MACE-MPA-0 (machine-learned potential) gives trigonal Au₂MoPt₂ [P-3m1, #164] (-1% uniaxial strain parallel to [1-100]) a volume per atom of 16.5 A^3/atom. PBEsol gives tetragonal AlAs₄NSb₄ [I-4, #82] (-1% uniaxial strain parallel to [110]) a volume per atom of 23.5 A^3/atom. PET-OMAD-S+D3(BJ) (machine-learned potential) predicts that Na4HgSb2 [R-3m] has a volume per atom of 30.7 A^3/atom. MACE-MPA-0 (machine-learned potential) predicts that InGa2BN4 [R3m] has a volume per atom of 11.1 A^3/atom. PBEsol gives Pb5Si3 [Amm2] a volume per atom of 31.7 A^3/atom. PBEsol gives wurtzite TeZn [P6₃mc, #186] a volume per atom of 27.9 A^3/atom. In the lab, it shows a volume of 27.59 Å³/atom (diffraction). MACE-MPA-0 (machine-learned potential) predicts that tetragonal Ag₂GaGeSr [I4mm, #107] has a volume per atom of 22.4 A^3/atom. r2SCAN predicts that tetragonal AsAu [I4/mmm, #139] has a volume per atom of 20.3 A^3/atom. PBEsol gives ScZr4TaSi4 [P4/m] a volume per atom of 17.7 A^3/atom. EAM (force field) predicts that hexagonal Ag₃Co₂Ti₃ [P-62m, #189] has a volume per atom of 16.3 A^3/atom. PBEsol predicts that Li2AgBiBr6 [R3] (+2% biaxial strain in the (0001) plane) has a volume per atom of 27.0 A^3/atom. MS0 predicts that tetragonal BMn₂ [I4/mcm, #140] has a volume per atom of 8.4 A^3/atom. When it is measured, the volume is 9.29 Å³/atom (diffraction). r²SCAN+SOC gives chalcopyrite CuAlSe2 [I-42d] a volume per atom of 21.6 A^3/atom. Measurements on it find a volume of 21.54 Å³/atom (diffraction). LDA gives Cd2SeTe [P-4m2] (-1.5% uniaxial strain along [001]) a volume per atom of 29.6 A^3/atom. PET-OMat-S (machine-learned potential) gives triclinic Ag₂BaGeSSe₃ [P1, #1] (-1% uniaxial strain parallel to [100]) a volume per atom of 27.1 A^3/atom. GFN1-xTB (tight binding) predicts that CuPt-ordered InGaP2 [R3m] (+2% biaxial strain in the (10-10) plane) has a volume per atom of 24.7 A^3/atom. MS0 predicts that Heusler FeCo2Ge [Fm-3m] has a volume per atom of 11.5 A^3/atom. PET-MAD-S 1.6+D3(BJ) (machine-learned potential) gives HfSn2O6 [P-31m] (+2.4% uniaxial strain along [0001]) a volume per atom of 12.1 A^3/atom. HSE06 predicts that HfNb2O4 [I41/amd] (remark: doubtful: this method may have relaxed the cell to another structure than the given one) has a volume per atom of 11.0 A^3/atom. PBEsol predicts that tetragonal ordered Cd₀.₂Hg₀.₈Se [I-4, #82] has a volume per atom of 28.7 A^3/atom. PBEsol predicts that orthorhombic AlW [Pmma, #51] has a volume per atom of 15.1 A^3/atom. PBEsol gives trigonal KNb₃O₉Rb₂ [P3m1, #156] a volume per atom of 13.2 A^3/atom. SOGGA11 predicts that tetragonal Cr₅Ga₂Zr [P-4m2, #115] has a volume per atom of 14.1 A^3/atom. SevenNet-l3i5 (machine-learned potential) gives cubic AlLu [Pm-3m, #221] (-0.8% uniaxial strain parallel to [001]) a volume per atom of 21.8 A^3/atom. LDA gives A-type O₃Y₂ [P-3m1, #164] a volume per atom of 12.8 A^3/atom. Measurements on O3Y2 (Ia-3) find a volume of 15.07 Å³/atom (298 K, diffraction). r2SCAN gives trigonal F₆Li₂Sn [P-31m, #162] a volume per atom of 10.6 A^3/atom. r2SCAN predicts that monoclinic BaCuP₃Si₂ [P2₁/m, #11] has a volume per atom of 21.8 A^3/atom. PBEsol predicts that hexagonal O₂RbSc [P6₃/mmc, #194] (under an applied pressure of 3 GPa) has a volume per atom of 13.9 A^3/atom. When O2RbSc (P63/mmc) at ambient pressure is measured, the volume is 14.63 Å³/atom (diffraction). HISS predicts that cubic Pt₃V [Pm-3m, #221] (+3% uniaxial strain parallel to [001]) has a volume per atom of 15.0 A^3/atom. In the lab, unstrained Pt3V (Pm-3m) shows a volume of 14.59 Å³/atom (diffraction). LDA gives tetragonal AgCa₂In [P4/mmm, #123] a volume per atom of 24.5 A^3/atom. MACE-MPA-0 (machine-learned potential) gives monoclinic O₈Sc₄Ti [C2/m, #12] (biaxial ε_∥ = -1.5%, (010) plane) a volume per atom of 12.3 A^3/atom. CHGNet 0.3.0 (machine-learned potential) predicts that rhombohedral F₆FeMg [R-3, #148] has a volume per atom of 13.6 A^3/atom.